First-principles data

Mn2SeTe (Pmmn, orthorhombic), (001) in-plane biaxial strain of +1% | DFT-r2SCAN (remark: not the ground state) | lattice constant a 4.034 Å | lattice constant b 5.764 Å | lattice constant c 7.982 Å | density 5.663 g/cm³ | mean distance to the nearest neighbour 2.771 Å | shortest distance from Mn to its first shell of neighbours 2.719 Å
HoY2O4I (P4/mmm, tetragonal), in the unit cell of HoBi2O4I | DFT-r2SCAN | largest spin moment on one atom 3.891 μB
B2GaAl2N5 (I-4m2) | DFT-HSE06 | theoretical smallest direct gap 4.615 eV
Ru2PtAl3 (P4/mmm), at 20 GPa | DFT-r2SCAN | density of states within about 0.2 eV of the Fermi level 0.390 states/eV per atom
Hg2GePbP4 (I-4, tetragonal) | DFT-r2SCAN | density 6.777 g/cm³ | mean distance to the nearest neighbour 2.435 Å | lattice constant a 5.856 Å | lattice constant c 11.50 Å | mean distance from the Hg site to its 4 nearest neighbours 2.566 Å
Pt2Al (Pnma), -1.2% biaxial strain in the (010) plane | DFT-r2SCAN | volume 14.4 Å³/atom
Pd2MnGa (Fm-3m) | MACE-MPA-0 (machine-learned potential) | shear modulus (Hill average) 22.87 GPa | Young's modulus (Hill average) 65.34 GPa | elastic constant C11 153.2 GPa | elastic constant C12 152.0 GPa | elastic constant C44 73.54 GPa | Poisson's ratio (Hill average) 0.428
AgI3 (R-3m, rhombohedral), 1.5 GPa | PET-OMAD-S+D3(BJ) (machine-learned potential) | volume 33.0 Å³/atom
ZnGeSe (P3m1, trigonal) | DFT-r2SCAN | formation energy -0.01 eV/atom
SrTi2ZrO6 (P4/mmm, tetragonal) | SevenNet-0 (machine-learned potential) | lowest optical phonon at the zone centre (negative if imaginary) -187.0 cm⁻¹
TiPdSi (P6_3mc, hexagonal) | optB88-vdW | volume 15.4 Å³/atom
Hf4O5 (I4/m, tetragonal) | DFT-PBEsol | formation energy -2.74 eV/atom
K2NiF4-type Ba2ZrO4 | rigid-ion Morse (force field) | volume 17.0 Å³/atom; vs lab value: volume = 17.16 Å³/atom (diffraction)
vanadium disilicide (VSi2) (I4/mmm, tetragonal) | DFT-PBEsol | bulk modulus 185 GPa; vs lab value: VSi2 (P6222): bulk modulus = 167.2 GPa (single crystal, Hill average of measured single-crystal elastic constants)
ZrGa3 (I4/mmm, tetragonal) | SevenNet-0 (machine-learned potential) | bulk modulus 90 GPa
Hf5Te4 (I4/m), +0.5% biaxial strain in the (001) plane | DFT-r2SCAN | strain normal to the (001) plane -0.632 %
Mn3Co5Pd2 (P3m1, trigonal) | DFT-PBEsol | formation energy 0.12 eV/atom
CsNa2NbO4 (I-42m, tetragonal) | PET-MAD-S 1.6 (machine-learned potential) | elastic constant C44 12.61 GPa | Poisson's ratio (Hill average) 0.320 | longitudinal speed of sound in a polycrystal 4.118 km/s | transverse speed of sound in a polycrystal 2.120 km/s | elastic Debye temperature 270.8 K
BaV3O8 (C2/m, monoclinic), (001) in-plane biaxial strain of -1% | DFT-PBEsol | net magnetic moment 0.08 μB/atom
M'-YTaO4 (P2/c), +2.4% shear strain between [010] and [001] | optB88-vdW | hole mass (harmonic mean over directions) 1.994 m_e
Rb2UBr6 (Fm-3m, cubic), (001) plane strained biaxially by +4.5%, remaining dimensions unchanged | DFT-r2SCAN (remark: doubtful) | density of states within about 0.2 eV of the Fermi level 0.938 states/eV per atom | spin polarisation near the Fermi level 100 %
LaSeO (Cmce, orthorhombic) | TASK | theoretical band gap 1.25 eV
MgHg2S2Se (C2) | r2SCAN+rVV10 | volume 23.5 Å³/atom
FeGa12 (Im-3, cubic) | SevenNet-l3i5 (machine-learned potential) | formation energy -0.01 eV/atom